## ordered In0.5Al0.5P (space group P-6m2)
DFT (PBEsol) results
mean atomic volume: 22 A^3/atom

## ordered Sc0.5In0.5N (space group P4/mmm)
MACE-MPA-0 (machine-learned potential) results
mean atomic volume: 12 A^3/atom

## chalcopyrite AgAlSe2 (space group I-42d)
DFT (PBE) results
mean atomic volume: 25 A^3/atom
experimental value: volume 23.83 Å³/atom (diffraction)

## body-centered cubic Ta, under 10 GPa
spline MEAM (force field) results
mean atomic volume: 17 A^3/atom
experimental value: Ta (Im-3m) at ambient pressure: volume 18.06 Å³/atom (diffraction)

## Rb2GeSe3 (space group C2/m), (001) in-plane biaxial strain of +3%
PET-OMat-S (machine-learned potential) results
mean atomic volume: 38 A^3/atom
experimental value: unstrained Rb2GeSe3 (C2/m): volume 33.99 Å³/atom (diffraction)

## SnGeSi (space group Cm)
DFT (PBE) results
mean atomic volume: 26 A^3/atom

## KNbSe3 (space group R3m)
DFT (PBEsol) results
mean atomic volume: 27 A^3/atom

## σ-Ta2Al (space group P42/mnm)
EAM (force field) results
mean atomic volume: 18 A^3/atom